First-principles data

crystal  symmetry  system  method  remark  volume [Å³ per atom]  experiment
Pb2SiO4 (lead orthosilicate)  #62  pressure: 7.5 GPa  GGA-PBEsol  -  13.5  Pb2SiO4 (C2) at ambient pressure: volume = 16.01 Å³/atom (diffraction)
Zr2Co2Ag  #71  -  PET-OMat-S (machine-learned potential)  -  16.6  -
CCl2F2 (dichlorodifluoromethane)  #43  pressure: 1 GPa  HSE06+D3  -  18.5  -
GaB2P3  #44  -  HSE06 hybrid DFT  -  14.1  -
CaAg6Sn2  #123  -  MACE-MPA-0 (machine-learned potential)  -  22.1  -
Ni2N (dinickel nitride)  #60  -  HSE06 hybrid DFT  -  9.3  -
NiCu3Al  #107  -  SevenNet-l3i5 (machine-learned potential)  -  12.2  -
C4H15B11Br6Ge  #2  -  r2SCAN+D3(BJ)  -  13.3  -
C5H8F4N2O  #15  -  r2SCAN+D3(BJ)  -  8.7  volume = 9.04 Å³/atom (93 K, diffraction)
Au3InBi  P3m1  +2% biaxial strain in the (0001) plane  GGA-PBEsol  -  22.8  -
C5FeO5  #15  under biaxial strain of +2.4% in the (100) plane  HSE06+D3  -  16.5  unstrained C5FeO5 (C2/c): volume = 16.01 Å³/atom (diffraction)
Fe2PtPdNi2  #123  -  HSE06 hybrid DFT  doubtful: it relaxed to a cell whose proportions differ from the given one's by over 8%  13.1  -
ordered W0.5Mo0.5S2  #187  P-6m2 atomic arrangement with 50% mixed pairs  GFN1-xTB (tight binding)  doubtful: it relaxed to a cell whose proportions differ from the given one's by over 8%  17.3  -
Cr5B3  #140  under biaxial strain of -1.5% in the (001) plane  GGA-PBEsol  -  8.8  unstrained Cr5B3 (I4/mcm): volume = 9.18 Å³/atom (diffraction)
TiMoPt4  #47  -  GGA-PBEsol  -  14.9  -
HgVC4N4S4  #82  -  GGA-PBEsol  -  23.8  -